Simulation summary

revPBE predicts that InAlO3 (I4/mcm) (remark: doubtful) has a directional harmonic mean hole mass ⟨1/m_h*⟩⁻¹ of 2.377 m₀.
PBE+D3(BJ) predicts that SnMo3S8 (P-6m2) has a mass density of 5.003 g/cm^3, an average nearest-neighbour interatomic distance of 2.447 angstrom, a unit-cell parameter a of 3.258 angstrom, a lattice parameter c of 23.94 angstrom and an average of the 6 shortest interatomic distances from the Sn site of 2.513 angstrom.
r2SCAN gives SrInVO4 (I4mm) a volume of 13 Å^3/atom.
PBEsol predicts that lithium metaborate (I-42d) (ε_[001] = -1%, uniaxial) has a calculated lowest direct bandgap of 7.297 eV. When unstrained LiBO2 (P21/c) is measured, the optical gap is 7.56 eV (vacuum-UV transmission cutoff).
rVV10 gives GeBiSbTe4 (R-3m) an incompressibility of 36 GPa.
PBEsol+SOC predicts that MgScSe2I (I-4m2) has a directional harmonic mean hole mass ⟨1/m_h*⟩⁻¹ of 1.148 m₀.
r2SCAN predicts that B2 PdCu (remark: doubtful) has a DOS within ~0.2 eV of E_F of 0.582 states/eV per atom.
PBEsol gives ScCu2InS4 (I-4) (+1.5% biaxial strain in the (100) plane) a volume of 21 Å^3/atom.
r2SCAN gives zirconium nitride (F-43m) (keeping the NbN lattice) a DOS within ~0.2 eV of E_F of 0.295 states/eV per atom and a mean Fermi speed of 7.480 10⁵ m/s.
r2SCAN predicts that SrAl2HfO6 (I-42m) has a directional harmonic mean hole mass ⟨1/m_h*⟩⁻¹ of 1.009 m₀.
PET-MAD-S 1.6 (machine-learned potential) predicts that WMo3N4 (Imm2) has a volume of 10 Å^3/atom.
revTPSS gives MgHgSeTe (Pmm2) a volume of 31 Å^3/atom.
PBEsol predicts that In4GaScN6 (Cm) (keeping the In4GaAlN6 lattice) has a directional harmonic mean hole mass ⟨1/m_h*⟩⁻¹ of 0.445 m₀.
r²SCAN+rVV10 gives GeSi5C6 (P3m1) a heat of formation of -0.2 eV atom⁻¹.
r2SCAN predicts that Si7C (Amm2) ((001) biaxial strain, ε_∥ = -3.6%, ε_⊥ = 0) has a DOS within ~0.2 eV of E_F of 0.077 states/eV per atom, a strain energy per atom of 38.51 meV/atom and an avg. in-plane stress (+ = tension) of -10.47 GPa.
PBE+U gives GdIn3Ga6Al (R-3c) a magnetic moment of 0.0 Bohr magnetons per atom.
PBEsol+D3 predicts that La3Al3N2O6 (Cm) (ε_[010] = -1.5%, uniaxial) has a calculated lowest direct bandgap of 2.558 eV.
r2SCAN gives Ta3NbTi2C6 (C2) (under 20 GPa pressure) a DOS within ~0.4 eV of E_F of 0.277 states/eV per atom.
PBE gives scandium aluminate (I4/mcm) (under 12 GPa pressure) a calculated lowest direct bandgap of 2.716 eV.
GFN1-xTB (tight binding) gives AlInGa4P4As2 (Cm) (+1% isotropic strain within the (100) plane) a strain energy per atom of 1.983 meV/atom and an avg. in-plane stress (+ = tension) of 1.369 GPa.
PET-MAD-S 1.6 (machine-learned potential) predicts that PdAu (R-3m) (+3.6% biaxial strain in the (10-10) plane, other dimensions held) has a strain energy per atom of 36.73 meV/atom and an avg. in-plane stress (+ = tension) of 9.199 GPa.
MACE-MPA-0 (machine-learned potential) predicts that Pt2CuAl2 (P3m1) has a volume of 16 Å^3/atom.
PW91 predicts that MgZnIn4O8 (F-43m) has a wavenumber of the lowest-lying optical phonon at the Brillouin zone centre (negative if imaginary) of 79.57 cm^-1.
PBEsol predicts that Mg2CdZn3O6 (P3m1) has a calculated lowest direct bandgap of 1.318 eV.